Calculated properties

Calculations on trigonal RuBr2 (space group P-3m1) with rev-vdW-DF2 yield a heat of formation of -0.08 eV atom⁻¹.

With r²SCAN, we obtain for a (111)-oriented surface of cubic ordered Cd0.5Zn0.5I2 (space group P-43n) a γ_surf of 0.10 J m⁻².

With r²SCAN+rVV10, we obtain for rhombohedral CdGa4Bi4S (space group R3m) a heat of formation of -0.14 eV atom⁻¹.

With r²SCAN, we obtain for rhombohedral ordered ScSe0.5S0.5 (space group R-3m) a net spin moment of 0.00 μ_B/atom.

Calculations on cubic ZrFe5 (space group F-43m) with r²SCAN, at 300 K with vibrations yield a mean atomic volume at room temperature (r²SCAN, lattice vibrations included) of 13.68 Å^3/atom.

Calculations on tetragonal MgVS2 (space group P4/mmm) with r²SCAN+rVV10 yield a theoretical density of 3.46 g cm⁻³, a decomposition energy ΔE_d (compound minus competing phases) of 75 meV/atom and a cohesive energy E_c of 4.67 eV atom⁻¹.

With Boltzmann equation in r²SCAN+rVV10, we obtain for cubic Cd3BeSe4 (space group P-43m) a ratio of coherence conductivity κ_c to total lattice thermal conductivity κ_L at room temperature (BTE with the r2SCAN functional) of 2.48 %, a κ_L,max/κ_L,min at room temperature (r2SCAN, BTE) of 1.00, a r2SCAN BTE phonon thermal conductivity κ_ph in the direction of poorest heat conduction at room temperature of 5.17 W/mK, an average phonon linewidth-to-frequency ratio at room temperature from the Boltzmann transport equation with r2SCAN of 1.32 % and an average κ_lat (r2SCAN+vdW, 300 K) of 5.17 W/mK.

Calculations on a (201)-oriented surface of β-PrIr2Si2 with r²SCAN yield a γ_surf of 1.75 J m⁻².

With r²SCAN, we obtain for orthorhombic Gd2ZrO5 (space group Cmcm) a shear modulus G of 44 GPa and an elastic modulus (E) of 120 GPa.

Calculations on hexagonal CsMgI3 (space group P63/mmc) with GW (G₀W₀@r²SCAN) yield a calculated bandgap of 5.40 eV. In the lab, CsMgI3 (P63/mmc) shows a band gap of 4.8 eV (CsNiCl3 type, approximate value).

Calculations on rhombohedral Au3HfTa3O11 (space group R-3c) with r²SCAN yield a theoretical density of 10.95 g cm⁻³ and a cohesive energy E_c of 6.34 eV atom⁻¹.

With r²SCAN+rVV10, we obtain for tetragonal Ga2SnTe4 (space group I4) a theoretical density of 5.80 g cm⁻³ and a cohesive energy E_c of 3.11 eV atom⁻¹.

Calculations on rhombohedral Mg2BN2Cl (space group R-3m) with HSE yield a calculated smallest direct gap of 4.40 eV.

Calculations on Li5AgIn4Al2Te12 (space group I-4) with HSE yield a calculated smallest direct gap of 2.27 eV.

Calculations on Fe3O5 (space group C2/c) with r²SCAN+U yield a mean atomic volume of 10.3 Å^3/atom.

Calculations on tetragonal ordered Ge0.75Si0.25 (space group P-4m2) with r²SCANh yield an ε(0) of 13.6.

Calculations on a (02-21)-oriented surface of rhombohedral TiTa3CoOs3Sb4 (space group R3m) (spin polarization neglected) with r²SCAN (remark: may be polar) yield a γ_surf of 1.97 J m⁻².

With an independent-particle absorption spectrum (r²SCAN, shifted to HSE06's gap), we obtain for rhombohedral Ba2Pb2ZrO6 (space group R-3) a calculated offset of the absorption edge above E_g of 0.47 eV, a birefringence at 589 nm of 0.029 and a refractive index at 589 nm of 2.09.

Calculations on tetragonal AuInSiTe4 (space group I-4) with r²SCAN yield a mean atomic volume of 32.0 Å^3/atom.

Calculations on the (30-31) surface of RbAg2Au3 (space group P6/mmm) with r²SCAN yield a γ_surf of 0.63 J m⁻².

With r²SCAN+rVV10, we obtain for rhombohedral Tl2CaS2 (space group R-3m) a shear modulus G of 17 GPa and an elastic modulus (E) of 42 GPa.

Calculations on a (103)-oriented surface of tetragonal CdSiP2 (space group I-42d) with r²SCAN yield a γ_surf of 0.94 J m⁻².

With r²SCAN, we obtain for Li2InAl (space group R-3m) a spectral width of the hyperbolic region of 0.00 eV, a chroma of 4, a lightness L* of 83, a CIE a* of 1, a b* component in CIE L*a*b* color space of -4 and a lowest plasma energy ħω_p over all polarisations of 2.60 eV.

Calculations on cubic Li3La3Bi4 (space group I-43d) with r²SCAN yield a theoretical density of 7.83 g cm⁻³, a decomposition energy ΔE_d (compound minus competing phases) of 174 meV/atom and a cohesive energy E_c of 3.45 eV atom⁻¹.

Calculations on tetragonal GaAl2N3 (space group I-4m2) with HSE yield a calculated smallest direct gap of 4.58 eV, a calculated E_g (with SOC) of 4.45 eV, a theoretical density of 4.28 g cm⁻³ and a decomposition energy ΔE_d (compound minus competing phases) of 23 meV/atom. In the lab, GaAl2N3 (alloy, P63mc) shows a band gap of 4.87 eV (film, optical transmittance and reflectance).

Calculations on a (131)-oriented surface of orthorhombic LuHf3C4 (space group Cmmm) with r²SCAN yield a workfunction of 2.95 eV.

Calculations on tetragonal Ba6Pb10Zr5O16Se4S6 (space group I4/mmm) with r²SCAN yield a heat of formation of -2.30 eV atom⁻¹.

With r²SCAN+rVV10, we obtain for As2O2S (space group P1) an incompressibility of 11 GPa.

Calculations on a (210)-oriented surface of cubic CuBe (space group P213) with r²SCAN yield a γ_surf of 1.90 J m⁻².

Calculations on orthorhombic ordered NiHg0.5Cd0.5 (space group Fdd2) with r²SCAN yield a mean atomic volume of 15.4 Å^3/atom.

Calculations on rhombohedral Lu4Mo5Re3 (space group R-3m) with r²SCAN yield a shear modulus G of 63 GPa and an elastic modulus (E) of 169 GPa.

Calculations on trigonal Lu2O2Se (space group P-3m1) (temperature: 300, mass of: Lu, mass: 45.0) with Boltzmann equation in r²SCAN+rVV10, with Lu's mass set to 45 yield a wave-like tunneling fraction of the lattice thermal conductivity at room temperature from the Boltzmann transport equation in r2SCAN with the mass of one element altered of 0.59 %, a four-phonon contribution to the total scattering rate of heat-carrying phonons at room temperature with one element's mass modified (BTE, r2SCAN) of 3.8 %, a κ-weighted median phonon MFP at room temperature with mass substitution on one element (Boltzmann transport, r2SCAN meta-GGA) of 37.1 nm, a BTE-calculated LTC along the a axis at room temperature using r2SCAN with one element assigned a different mass of 18.43 W/mK, a b-direction κ_ph at room temperature from the Peierls–Boltzmann equation at the r²SCAN level, with one element assigned a different atomic mass of 18.43 W/mK and a c-axis lattice thermal conductivity at room temperature from the Boltzmann transport equation in r2SCAN with the atomic mass of one element altered of 14.31 W/mK.